Experimentally, CdTe (F-43m) has a band gap of 1.47 eV (direct). With r2SCAN, we obtain for zinc-blende CdTe a calculated band gap of 1.2 eV. With rev-vdW-DF2, we obtain for V2NbTa2C5 (Immm, orthorhombic) a calculated band gap of 0.0 eV. With HSE06@PBE, we obtain for an atomically thin sheet of BiSbS3 (P2_1/m, monoclinic) (thickness of 2 layers) a calculated band gap of 1.2 eV. Calculations on the SrLaGaO4(100) surface (I4mm, tetragonal) (9.6 Å thick film) with HSE06@PBE yield a calculated band gap of 4.1 eV. Calculations on the Y2O2Te(100) surface (I4/mmm, tetragonal) (9.7 Å thick film) with LDA yield a calculated band gap of 0.0 eV. Calculations on Cs3LaLu2S6 (C2/m, monoclinic) with HSE06 yield a calculated band gap of 3.1 eV. In experiments on CaS (Fm-3m), the band gap is 4.4 eV. Calculations on rock-salt CaS with GW (G0W0 from PBE) yield a calculated band gap of 3.9 eV. In the lab, bulk Ir (Fm-3m) shows a band gap of 0 eV (a metal, no gap). Calculations on the fcc Ir(110) surface (Fm-3m, cubic) (8.1 Å thick film) with PBEsol yield a calculated band gap of 0.0 eV. With PBE, we obtain for AlIn3Sb4 (P-43m) a calculated band gap of 0.0 eV. When bulk PtCoO2 (delafossite 3R, R-3m) is measured, the band gap is 0 eV (metallic, no gap). With rev-vdW-DF2, we obtain for the delafossite PtCoO2(11-20) surface (5.7 Å thick film) a calculated band gap of 0.0 eV. In the lab, bulk Ag2CO3 (monoclinic, P21/m) shows a band gap of 2.5 eV. Calculations on the (001) surface of Ag2CO3 (P21/m) (5.0 Å film) with r2SCAN yield a calculated band gap of 1.8 eV. With LDA, we obtain for the Ge3SSeTe(010) surface (Cm, monoclinic) (8.0 Å thick film) a calculated band gap of 0.9 eV. Calculations on the GeSiN2O(001) surface (P2_1, monoclinic) (19.2 Å thick film) with WC yield a calculated band gap of 2.8 eV. Calculations on the (100) surface of In3P2Sb (I-4m2) (8.6 Å film) with HSE06+D3(BJ) yield a calculated band gap of 1.4 eV. When GeS (Pnma) is measured, the band gap is 1.6 eV (nanostructure, 60 layers, absorption edge). With rev-vdW-DF2, we obtain for an atomically thin sheet of orthorhombic GeS (thickness of 2 layers) a calculated band gap of 1.4 eV. With PBE, we obtain for a (11-20) thin film of Ti (≈7 Å thick, Ti → Ni substitution at the outermost Ti sites) a calculated band gap of 0.0 eV.